Computed values

orthorhombic HfTa₂VO₈ in C222, no. 21 | r²SCAN | net spin moment 0.23 μB/atom
hexagonal Co₂B in P6₃/mmc, no. 194, in the Pt₂B lattice | r²SCAN | mean nearest-neighbour distance 2.138 angstrom | mean bond length between the Co site and its 3 nearest neighbours 2.138 angstrom
monoclinic HfWV₂C₄ in C2/m, no. 12 | PBEsol | formation enthalpy -0.46 eV atom⁻¹
orthorhombic Sc₂AgZn in Cmcm, no. 63 | LAK | density of states within about 0.2 eV of the Fermi energy 0.639 states/eV per atom
AuCu in Pm-3m, -1.2% biaxial strain in the (001) plane | r²SCAN | volume per atom 14.6 Å³ per atom [measured: unstrained AuCu (P4/mmm): volume 14.39 Å³/atom (diffraction)]
tetragonal FePd₃Ni₄ in I4/mmm, no. 139 | r²SCAN | volume per atom 12.5 Å³ per atom
orthorhombic ZrSiGe₂ in Pmm2, no. 25 | PBEsol | formation enthalpy 0.39 eV atom⁻¹
tetragonal Sc₂Ag₂Cu₂MgIn in P4̄m2, no. 115 | HSE06 | theoretical band gap E_g 0.00 eV
cubic La₃Cu₃Bi₄ in I4̄3d, no. 220, uniaxial ε_[110] = +2%, ε_⊥ = 0 | PET-OMAD-S (machine-learned potential) | ΔE vs. the undeformed cell 3.054 meV atom⁻¹ | σ_uniaxial (tensile > 0) 1.940 GPa
trigonal FeCu₃C₆N₆ in P3̄1m, no. 162 | WC | density of states within about 0.4 eV of the Fermi energy 0.467 states/eV per atom | spin polarization ratio near the Fermi energy -35.78 % | largest single-site spin moment (m_max) 0.494 Bohr magnetons
tetragonal Ni₅AgSe in P4/mmm, no. 123, in the Pd₅AgSe lattice | HSE06 | theoretical band gap E_g 0.00 eV
Ni3Pt5Si4 in I-42m, I-42m order with 75% unlike pairs | LDA (remark: doubtful: it includes the strain energy of another functional's geometry) | formation enthalpy -0.65 eV atom⁻¹